First-principles data

When cubic barium fluoride in #225 (-1.6% equibiaxial strain in (110)) is calculated with PET-OMat-S (machine-learned potential), the min. optical phonon freq. at Γ (imag. as negative) is 171.1 cm^-1, the lattice thermal conductivity at room temperature, averaged over x, y and z is 6.168 W m⁻¹ K⁻¹ and the isotopically pure lattice thermal conductivity κ<sub>pure</sub> at room temperature, averaged over x, y and z is 6.182 W m⁻¹ K⁻¹. Experiment gives unstrained BaF2 (Fm-3m) a thermal conductivity of 0.109 W/(cm K), or 10.9 W/(m K) (single crystal, 305 K). When MgCuAgHfTe<sub>4</sub> in #82 is calculated with mTASK (remark: doubtful), the hole effective mass (harmonic mean over directions) is 1.536 m₀. We ran MACE-MPA-0 (machine-learned potential) on Al4NP2Sb in P-4m2 (-1.6% biaxial strain in the (110) plane) and found that its min. optical phonon freq. at Γ (imag. as negative) is 66.68 cm^-1. We ran PBEsol+D3(BJ) on Mg2Si in Fm-3m (+3% biaxial strain in the (110) plane) (remark: without LO-TO splitting) and found that its top zone-centre optical mode is 296 cm^-1. When unstrained Mg2Si (Fm-3m) is measured, the highest zone-centre phonon is 266.9 cm⁻¹ (300 K, infrared-active TO mode). When MoPd<sub>3</sub> in #166 (shear strain of +4.5% between the [1-100] and [11-20] directions) is calculated with DFT-PBEsol, the electronic density of states near the Fermi level (within about 0.2 eV) is 0.985 states/eV per atom, the average Fermi velocity is 4.048 10⁵ m/s, the E<sub>strained</sub> − E<sub>unstrained</sub> is 4.430 meV atom⁻¹ and the shearing stress (τ) is 2.172 GPa. We ran LAK on K<sub>2</sub>Na<sub>2</sub>HgAs<sub>2</sub> in #166 and found that its average volume per atom is 33.8 Å^3/atom. When MnVCo<sub>6</sub>Ga<sub>4</sub> in #12 is calculated with SevenNet-0 (machine-learned potential) (remark: without LO-TO splitting), the top zone-centre optical mode is 270 cm^-1. We ran PET-OMAD-S (machine-learned potential) on GaAl<sub>3</sub>As<sub>3</sub>Sb in #160 and found that its single-crystal elastic constant C44 is 30.27 GPa, its Poisson's ratio ν<sub>H</sub> in the Hill approximation is 0.266, its estimated Vickers hardness (empirical correlation) is 5.150 GPa, its longitudinal sound velocity v<sub>l</sub> (polycrystalline) is 5.019 km/s, its shear sound speed (polycrystalline) is 2.836 km/s and its θ<sub>D</sub>^el is 324.1 K. When LaGdCo6B4 in P6/mmm is calculated with LDA+U, the theoretical E<sub>g</sub> is 0.00 eV. We ran rVV10 on ScSnSbTe<sub>4</sub> in #160 (+2% [0001] uniaxial strain) (remark: without LO-TO splitting) and found that its top zone-centre optical mode is 214 cm^-1. We ran PET-OMAD-S (machine-learned potential) on C<sub>3</sub>Si<sub>2</sub> in #44 (remark: without LO-TO splitting) and found that its top zone-centre optical mode is 984 cm^-1. We ran DFT-r2SCAN on BaSrCa<sub>2</sub>O<sub>2</sub>Te<sub>2</sub> in #156 and found that its average volume per atom is 29.6 Å^3/atom.